Simulation summary

Compound  Space group  System  Theory  Remark  Result  experiment
Ca2SnO4  Pbam  +1% biaxial strain in the (100) plane  HSE06 hybrid DFT  -  a-axis lattice constant 5.714 Å; b-axis lattice constant 9.854 Å; unit-cell edge length c 3.299 Å; density 4.700 g/cm³; ⟨d_NN⟩ 2.158 Å; shortest Sn–neighbor distance in the first coordination shell 2.030 Å  Ca2SnO4 (orthorhombic Pb2PtO4-type, Pbam): a = 5.75, b = 9.699, c = 3.266 Å (powder XRD, on the paper's own axes)
Ti4Mn3Pd  P4/mmm  -0.8% uniaxial strain along [110]  r2SCAN meta-GGA  doubtful  a-axis lattice constant 4.289 Å; unit-cell edge length c 6.095 Å; density 6.854 g/cm³; ⟨d_NN⟩ 2.607 Å; strain averaged over the two transverse directions 0.178 %  -
ZnTa2O6  C2  -  r2SCAN meta-GGA  -  a-axis lattice constant 9.946 Å; b-axis lattice constant 3.850 Å; unit-cell edge length c 6.325 Å; density 7.750 g/cm³; ⟨d_NN⟩ 1.884 Å; β angle of the conventional unit cell 112.2 °  -
SnGe3Te4  Pmmm  at 2 GPa  r2SCAN meta-GGA  -  a-axis lattice constant 4.237 Å; b-axis lattice constant 6.011 Å; unit-cell edge length c 8.501 Å; density 6.496 g/cm³; ⟨d_NN⟩ 2.968 Å; shortest Ge–neighbor distance in the first coordination shell 2.929 Å  -